First-principles data

Calculations on neutral V_Al (5-fold site) in Al3 Ga4 Sr2 Zn1 in P-4m2 (30-atom cell) with WC yield a D(E) averaged from about 0.4 eV below to about 0.4 eV above E_F of 0.325 states/eV per atom.
Calculations on V5Ru6Si in Cmmm with r2SCAN yield a D(E) averaged from about 0.4 eV below to about 0.4 eV above E_F of 1.006 states/eV per atom.
Calculations on Co substituting for Fe in Fe2AlSi in P4/mmm (1 in 16) with PBEsol yield a D(E) averaged from about 0.4 eV below to about 0.4 eV above E_F of 0.807 states/eV per atom.
With r2SCAN+rVV10, we obtain for Bi1 Mn1 Pd6 in P4/mmm a D(E) averaged from about 0.4 eV below to about 0.4 eV above E_F of 0.595 states/eV per atom, a spin polarization near the Fermi level of -1.79 % and a maximum local spin moment of 4.324 μ_B.
With HSE12s, we obtain for Co1 Hf3 Sb2 Ti3 in P-62m a D(E) averaged from about 0.4 eV below to about 0.4 eV above E_F of 0.585 states/eV per atom.
With HSE06, we obtain for Zn_Al (next to 6 Al, 2 Nb, 2 Ti and 2 W) in Al5 Nb1 Ti1 W1 in P4/mmm (1 in 20) a D(E) averaged from about 0.4 eV below to about 0.4 eV above E_F of 0.357 states/eV per atom.
With r2SCAN+rVV10, we obtain for Ca4 N1 Pd2 in I4/mmm a D(E) averaged from about 0.4 eV below to about 0.4 eV above E_F of 0.422 states/eV per atom.
With OFR2, we obtain for Nb2WMo2S10 in Cm a D(E) averaged from about 0.4 eV below to about 0.4 eV above E_F of 0.381 states/eV per atom.
With HISS, we obtain for Cu3 La2 Pd1 Sn4 in C222 a D(E) averaged from about 0.4 eV below to about 0.4 eV above E_F of 0.343 states/eV per atom.
Calculations on W2Rh9Zn in P4/mmm with PBEsol yield a D(E) averaged from about 0.4 eV below to about 0.4 eV above E_F of 0.760 states/eV per atom.
With PBEsol, we obtain for Nb_Hf in Hf1 Si2 in C2/c (1 in 10) a D(E) averaged from about 0.4 eV below to about 0.4 eV above E_F of 0.296 states/eV per atom.
With HSE12, we obtain for Cu1 Ge3 Pt4 Y2 in P-4m2 a D(E) averaged from about 0.4 eV below to about 0.4 eV above E_F of 0.369 states/eV per atom.
With PBEsol, we obtain for Na_Pt (site 3 of 3) in tetragonal Pt3Al in P4/mbm (1 in 24) a D(E) averaged from about 0.4 eV below to about 0.4 eV above E_F of 0.488 states/eV per atom.
Calculations on vanadium substituting for chromium in Cr1 O4 Sc1 in I41/amd (1 in 6) with HSE06 yield a D(E) averaged from about 0.4 eV below to about 0.4 eV above E_F of 0.002 states/eV per atom, a total spin magnetic moment of the cell of 5 μ_B and a maximum local spin moment of 0.848 μ_B.
Calculations on Ge3 O1 Ti5 in P63/mcm with r2SCAN+SOC yield a D(E) averaged from about 0.4 eV below to about 0.4 eV above E_F of 0.531 states/eV per atom.
With AM05, we obtain for Ag1 Pd7 in C2/m a D(E) averaged from about 0.4 eV below to about 0.4 eV above E_F of 1.575 states/eV per atom.
With HSE06, we obtain for Cl_P in P1 Pd1 Sr1 in I41md (1 in 10) a D(E) averaged from about 0.4 eV below to about 0.4 eV above E_F of 0.309 states/eV per atom.
With PBEsol, we obtain for Ge substituting for Si in Co7Si in Fm-3m (1 in 4) a D(E) averaged from about 0.4 eV below to about 0.4 eV above E_F of 1.368 states/eV per atom, a spin polarization near the Fermi level of -42.27 %, a total spin magnetic moment of the cell of 36.72 μ_B and a maximum local spin moment of 1.549 μ_B.
With HSE12, we obtain for In5 Rh1 in I4/mcm a D(E) averaged from about 0.4 eV below to about 0.4 eV above E_F of 0.345 states/eV per atom.
Calculations on neutral P_As in As1 Ni1 P1 Zr2 in P63/mmc (30-atom cell) with PBEsol yield a D(E) averaged from about 0.4 eV below to about 0.4 eV above E_F of 0.264 states/eV per atom.
Calculations on a neutral Au vacancy (site 2 of 2) in Sr2Au3Bi in Fmmm (36-atom cell) with PBEsol yield a D(E) averaged from about 0.4 eV below to about 0.4 eV above E_F of 0.313 states/eV per atom.
With PBEsol, we obtain for Pt3 Rh1 in Fmmm a D(E) averaged from about 0.4 eV below to about 0.4 eV above E_F of 1.565 states/eV per atom, a Hill-averaged shear modulus G_H of 97.42 GPa, a Hill-averaged Young's modulus of 262.9 GPa, a Hill-averaged Poisson ratio of 0.349, a v_L (polycrystal) of 4.644 km s⁻¹ and a transverse sound velocity v_t of the polycrystalline aggregate of 2.235 km s⁻¹. Measurements on Pt3 Rh1 (alloy, Fm-3m) find a Young's modulus of 201.3 GPa (compiled from Darling).
With r2SCAN, we obtain for Pb_Cu in Ba3 Cu2 Fe2 O5 Se2 in Fmmm (1 in 4) (remark: not the ground state) a D(E) averaged from about 0.4 eV below to about 0.4 eV above E_F of 0.174 states/eV per atom, a spin polarization near the Fermi level of -79.92 %, a total spin magnetic moment of the cell of 18.93 μ_B and a maximum local spin moment of 3.788 μ_B.
Calculations on Ag2 Au3 Cu12 Zn10 in C2 (far pair) with PBEsol (remark: doubtful) yield a D(E) averaged from about 0.4 eV below to about 0.4 eV above E_F of 0.309 states/eV per atom and a pair binding energy (negative = bound) of -0.054 eV.